| Formula | Space group | Case | experiment | Theory | Remark | Atomic volume [A^3/atom] |
|---|---|---|---|---|---|---|
| GaAlPSb | P2221, #17 | - | - | DFT-PBEsol | - | 24 |
| hcp Pd | - | ε_biax = -2% in the (10-10) plane | unstrained Pd (Fm-3m): volume = 14.71 Å³/atom (diffraction) | DFT-PBE | - | 15 |
| Ga3AlN2P2 | P3m1, #156 | ε_biax = +1% in the (11-20) plane | - | PET-OMat-S (machine-learned potential) | - | 16 |
| CaAgCoAs2 (calcium silver cobalt arsenide) | I-4m2, #119 | ε_biax = -0.75% in the (110) plane | - | DFT-PBEsol | not the ground state | 18 |
| InGa2AlO6 (indium gallium aluminum oxide) | R3, #146 | - | - | MACE-MPA-0 (machine-learned potential) | - | 10 |
| Cd7ZnS8 (cadmium zinc sulfide) | P3m1, #156 | ε_biax = -0.8% in the (11-20) plane | - | DFT-PBEsol | - | 24 |
| Ru2CoNiAl4 | R-3m | - | - | DFT-PBEsol | - | 12 |
| HfTiO4 (hafnium titanium oxide) | P-4m2, #115 | - | - | DFT-r2SCAN | - | 10 |
| K2PbSiTe4 | C2/m | +1.5% biaxial strain in the (001) plane | - | MACE-MPA-0 (machine-learned potential) | - | 35 |
| PbZnSeTe | R3m | - | - | DFT-PBE | - | 35 |
| ScGe2SbTe5 | P3m1, #156 | - | - | DFT (LDA) | - | 28 |
| MgGePb2N4 | Aem2, #39 | - | - | PET-OMat-S (machine-learned potential) | - | 16 |
| SnCdHgSe3 (tin cadmium mercury selenide) | P3m1, #156 | - | - | r²SCAN+SOC | - | 32 |
| Fe2ZrSi2 | I4/mmm | - | - | DFT-PBEsol | - | 13 |
| TaSbO5 | I4mm, #107 | - | - | PW91 | - | 19 |
| GaAl3N4 (gallium aluminum nitride) | P3m1, #156 | ε_biax = -1.5% in the (0001) plane | - | DFT-PBE | - | 11 |
| HfZr2TiN4 | Pmm2 | +1.5% biaxial strain in the (001) plane | - | DFT-r2SCAN | - | 12 |
| CsCl-type LaHg | - | - | volume = 28.25 Å³/atom (diffraction) | DFT-PBE | - | 30 |
| TaPbSe2 (tantalum lead selenide) | P-6m2, #187 | -1% [11-20] uniaxial strain | unstrained TaPbSe2 (P-6m2): volume = 23.96 Å³/atom (diffraction) | DFT (LDA) | - | 23 |
| TaNbS2F4 | P4/mmm, #123 | - | - | CHGNet 0.3.0 (machine-learned potential) | - | 20 |
| AgAu2N (silver gold nitride) | P4/mmm, #123 | ε_biax = -1% in the (001) plane | - | DFT-PBEsol | - | 19 |
| BiSbTe3 | R-3m, #166 | ordered R-3m structure with 0% unlike-atom pairs | - | revPBE+D3(BJ) | - | 32 |
| W2Mo2S3Se5 | P3m1, #156 | ε_biax = -0.8% in the (0001) plane | - | PBE+D3(BJ) | - | 19 |
| Cu2CoSnS4 (copper cobalt tin sulfide) | Fmm2, #42 | - | Cu2CoSnS4 (I-42m): volume = 19.63 Å³/atom (diffraction) | PET-OMat-S+D3(BJ) (machine-learned potential) | - | 19 |
| Ge5Si9 | Imm2, #44 | - | - | GFN1-xTB (tight binding) | - | 23 |
| InSbSeTe2 | R3m, #160 | +0.75% [1-100] uniaxial strain | - | PBE+D3(BJ) | - | 29 |
| LaScO3 | C2/m | - | LaScO3 (Pnma): volume = 13.31 Å³/atom (diffraction) | CHGNet 0.3.0 (machine-learned potential) | - | 14 |
| Sr2NbZrO6 (strontium niobium zirconium oxide) | P4/mmm, #123 | - | - | PW91 | - | 14 |
| Fe-Pd compound FePd | R-3m, #166 | - | - | EAM (force field) | - | 13 |
| BiSb3S2Te4 | Cm | -0.8% uniaxial strain along [100] | - | PET-MAD-S 1.6+D3(BJ) (machine-learned potential) | - | 30 |
| ReWMo2O12 (rhenium tungsten molybdenum oxide) | I4mm, #107 | -1.2% [001] uniaxial strain | - | DFT-PBEsol | - | 14 |
| ZnSiO3 | Imm2, #44 | - | ZnSiO3 (C2/c): volume = 11.05 Å³/atom (diffraction) | PET-OMat-S (machine-learned potential) | - | 9 |